DFT results

PbHfO3 (space group I4/mcm) | DFT-PBE | energy relative to the Imma structure 4.99 meV/atom
CoNiSe₂ (space group P3̄m1, #164), -1% biaxial strain in the (0001) plane | DFT-PBEsol | lattice constant a 3.577 Å | lattice constant c 5.138 Å | density 8.039 g/cm³ | mean distance to the nearest neighbour 2.416 Å | shortest distance from Co to its first shell of neighbours 2.400 Å | longest distance from Co to its first shell of neighbours 2.569 Å
ZnSnO₃ (space group C2/m, #12) | DFT-PBE | elastic Debye temperature 398.0 K
ZnGeSe₂ (space group R3̄m, #166) | PET-MAD-S 1.6 (machine-learned potential) | bulk modulus 70 GPa
In₂AlNAs₂ (space group P3m1, #156) | PET-MAD-S 1.6 (machine-learned potential) | volume 21.8 Å³ per atom
MgCd₂Te₃ (space group Immm, #71) | DFT (LDA) (remark: doubtful) | density of states within about 0.2 eV of the Fermi level 0.321 states/eV per atom
Sr₂TiZrO₆ (space group I4/m, #87) | DFT-PBEsol | energy of formation -3.34 eV per atom
TaMoS₂Te₂ (space group P3m1, #156), at 1 GPa | r²SCAN+rVV10 | density of states within about 0.2 eV of the Fermi level 0.571 states/eV per atom
SnCdSe₂ (space group P4mm, #99) | AM05 | density of states within about 0.2 eV of the Fermi level 0.215 states/eV per atom | mean Fermi velocity 4.497 10⁵ m/s
Zn2SiO4 (space group I-42d), +1.5% biaxial strain in the (001) plane, other dimensions held | rigid-ion Morse (force field) | energy relative to the unstrained cell 4.358 meV/atom | mean in-plane stress, positive in tension 3.998 GPa
Li₂O (space group Pn3̄m, #224) | WC (remark: without LO-TO splitting) | top optical phonon 734 cm⁻¹ [expt.: Li2O (antifluorite, Fm-3m): highest zone-centre phonon = 520 cm⁻¹ (powder, Raman spectroscopy)]
Y₂Sc₂GaN₅ (space group R3m, #160) | MACE-MPA-0 (machine-learned potential) | bulk modulus 178 GPa
polar orthorhombic ZrO₂ | DFT-PBE | lattice constant a 5.309 Å | lattice constant b 5.085 Å | lattice constant c 5.114 Å | density 5.928 g/cm³ | mean distance to the nearest neighbour 2.070 Å [expt.: a = 5.26, b = 5.068, c = 5.077 Å (diffraction, on the paper's own axes); ZrO2 (α, P21/c): density = 5.68 g/cm³]
WSiAs (space group P4/nmm, #129) | DFT-PBEsol (remark: without LO-TO splitting) | top optical phonon 453 cm⁻¹
Hf₄C₃N (space group Pm3̄m, #221), +2.4% biaxial strain in the (001) plane | DFT-PBE | density 12.39 g/cm³ | mean distance to the nearest neighbour 2.289 Å | shortest distance from Hf to its first shell of neighbours 2.289 Å | longest distance from Hf to its first shell of neighbours 2.365 Å | strain normal to the (001) plane -0.892 %
α-quartz SiO₂ (space group P3₂21, #154) | rigid-ion Morse (force field) | energy relative to the C2/c structure -45.68 meV/atom
In₂Al₂N₃Sb (space group P3m1, #156) | r²SCAN+D3(BJ) | lattice constant a 3.211 Å | lattice constant c 14.66 Å | density 5.673 g/cm³ | mean distance to the nearest neighbour 2.073 Å | shortest distance from In to its first shell of neighbours 2.063 Å | longest distance from In to its first shell of neighbours 2.240 Å
ZrSiO₄ (space group Cmmm, #65), on the lattice of GeSiO4 | DFT-HSE06 | calculated smallest direct gap 2.881 eV
Mg3ZnSi2O8 (space group R-3m) | MACE-MPA-0 (machine-learned potential) (remark: without LO-TO splitting) | top optical phonon 774 cm⁻¹
In4Ga2As3Sb3 (space group C2), +2.4% uniaxial strain along [001] | PET-OMAD-S+D3(BJ) (machine-learned potential) | energy relative to the unstrained cell 2.098 meV/atom | uniaxial stress, positive in tension 1.036 GPa
SnSiGe₂ (space group Pm, #6), +0.75% biaxial strain in the (100) plane | GFN1-xTB (tight binding) | energy relative to the unstrained cell 1.004 meV/atom | mean in-plane stress, positive in tension 0.842 GPa
CoNiSi₄ (space group P4/mmm, #123) | DFT-PBEsol | lattice constant a 3.768 Å | lattice constant c 5.341 Å | density 5.036 g/cm³ | mean distance to the nearest neighbour 2.301 Å | shortest distance from Co to its first shell of neighbours 2.297 Å | longest distance from Co to its first shell of neighbours 2.297 Å
Sn₂P (space group I4₁/amd, #141) | DFT-PBEsol | lattice constant a 5.482 Å | lattice constant c 9.091 Å | density 6.524 g/cm³ | mean distance to the nearest neighbour 2.750 Å | shortest distance from Sn to its first shell of neighbours 2.750 Å | longest distance from Sn to its first shell of neighbours 3.042 Å
GeBi3SbTe7 (space group P3m1) | DFT-r2SCAN (remark: doubtful: it includes the strain energy of another functional's geometry) | energy of formation -0.18 eV per atom